DFT results

Compound & Symmetry & measured & Method & Remark & ΔH_f [eV/atom] \\
\hline
W4Se5Te3 & P3m1 & - & rev-vdW-DF2 & - & -0.34 \\
RbNa2Bi & Pmmn & - & DFT-HSE06 & - & -0.44 \\
LiSO₃F (lithium fluorosulfate) & C2/m, no. 12 & - & DFT-HSE06 & doubtful: it includes the strain energy of another functional's geometry & -1.93 \\
SrCaPt₆Ga₄ intermetallic & P6/mmm, no. 191 & - & DFT-r2SCAN & - & -0.95 \\
TiW₂Mn intermetallic & F-43m, no. 216 & - & rMS-RPBEl & doubtful: it includes the strain energy of another functional's geometry & -0.05 \\
HfRuNiSi2 & I-4m2 & - & DFT (LDA) & doubtful: it includes the strain energy of another functional's geometry & -0.76 \\
SrMg2Rh2 & I4/mmm & - & DFT (LDA) & - & -0.25 \\
LuCuO3 & R-3c & - & SevenNet-0 (machine-learned potential) & - & -1.98 \\
SnSe (stannous selenide) & P2₁/m, no. 11 & SnSe (Pnma): formation enthalpy -0.4662 eV/atom & DFT (LDA) & - & -0.37 \\
Pt₃Ti₂S₅Se₅ & Cm, no. 8 & - & r²SCAN+D3(BJ) & - & -0.84 \\
titanium hafnium tantalum selenide TiHf₂TaSe₈ & P2/m, no. 10 & - & rVV10 & - & -1.07 \\
calcium platinum gallium silicide CaPt₂GaSi & P4/nmm, no. 129 & - & DFT-PBEsol & - & -0.95 \\
rubidium gold selenide RbAu₃Se₂ & P-3m1, no. 164 & - & DFT-HSE06 & - & -0.52 \\
Zr₅Mo intermetallic & P4/mmm, no. 123 & - & PET-MAD-S 1.6 (machine-learned potential) & - & 0.02 \\
Zr₈NO₂ & P-3m1, no. 164 & - & r²SCAN+D3(BJ) & - & -1.42 \\
TiMg₂GeN₄ & Pmn2₁, no. 31 & - & DFT-r2SCAN & - & -1.12 \\
sodium calcium magnesium bromide Na₂CaMgBr₆ & R3, no. 146 & - & DFT-PBEsol & - & -1.80 \\
Zn₄P₂Sb₃As₃ & P1, no. 1 & - & DFT-r2SCAN & - & -0.07 \\
Sn₂GeSi & Ama2, no. 40 & - & optB88-vdW & doubtful: it includes the strain energy of another functional's geometry & 0.16 \\
Sn₂Pb₃SSe₄ & I4/mmm, no. 139 & - & MACE-MPA-0 (machine-learned potential) & - & -0.51 \\
Pt₂NbSe₃Te₃ & Cm, no. 8 & - & DFT-HSE06 & doubtful: it includes the strain energy of another functional's geometry & -0.47 \\
potassium lithium rhodium fluoride K₂LiRhF₆ & Fm-3m, no. 225 & - & SevenNet-0 (machine-learned potential) & - & -2.40 \\
BaPd₂Ga intermetallic & Pmmn, no. 59 & - & DFT-PBEsol & - & -0.68 \\
BeSiP₂ & Pmn2₁, no. 31 & - & SevenNet-0 (machine-learned potential) & - & -0.33 \\
VRh & Cmmm & - & DFT-PBEsol & - & -0.40 \\
Mn₃Fe₃Ni₄ intermetallic & P4/mmm, no. 123 & - & PET-OMat-S (machine-learned potential) & - & -0.02 \\
Mg7Pt2Au2 & Imm2 & - & DFT-HSE06 & doubtful: it includes the strain energy of another functional's geometry & -0.65 \\
lutetium palladium platinum silicide Lu₄Pd₃PtSi₄ & C2, no. 5 & - & BEEF-vdW & doubtful: it includes the strain energy of another functional's geometry & -0.85 \\
tin cobalt germanide SnCoGe & F-43m, no. 216 & - & DFT-r2SCAN & - & 0.06 \\
hafnium zirconium niobium nitride Hf₆ZrNbN₈ & P3m1, no. 156 & - & PET-OMAD-S (machine-learned potential) & - & -1.84 \\
ruthenium iridium sulfide Ru₃IrS₈ & R-3, no. 148 & - & DFT-r2SCAN & - & -0.65 \\
copper cobalt bromide Cu₂CoBr₄ & I-42m, no. 121 & - & DFT-PBEsol & - & -0.37 \\